Formula, Space group, Case, Functional, Remark, Result, expt.
HfN2OTi, No. 107, -, DFT-r2SCAN, doubtful, conduction-band effective mass 0.37 m_0, -
SrH4O2BrCl, Cm, -, HSEsol, -, computed electronic band gap 6.15 eV, -
Al2PAsO8, Cmmm, +3.6% shear strain between [001] and [100], DFT-HSE06, -, computed lowest direct bandgap 4.116 eV; energy difference ΔE with respect to the unstrained lattice 8.478 meV/atom; shear component of the stress tensor 8.948 GPa, -
ZnAl2GeN4, Pm, -, PET-MAD-S 1.6+D3(BJ) (machine-learned potential), without LO-TO splitting, highest phonon wavenumber at q = 0 (without LO–TO splitting) 832 1/cm, -
magnesite (MgCO3), R-3c, -3% uniaxial strain along [1-100], DFT-PBEsol, -, volume 9.2 Å^3/atom, unstrained MgCO3 (R-3c): volume = 9.31 Å³/atom (diffraction)
In3BN4, P-43m, -, DFT-PBEsol, -, computed electronic band gap 0.00 eV, -
GaLiSSe, No. 24, "(010) biaxial strain, ε = -2%", r2SCANh, -, volume 21.0 Å^3/atom, -
HfSi6Ta2, No. 21, -, PET-OMat-S (machine-learned potential), -, bulk modulus B0 167 GPa, -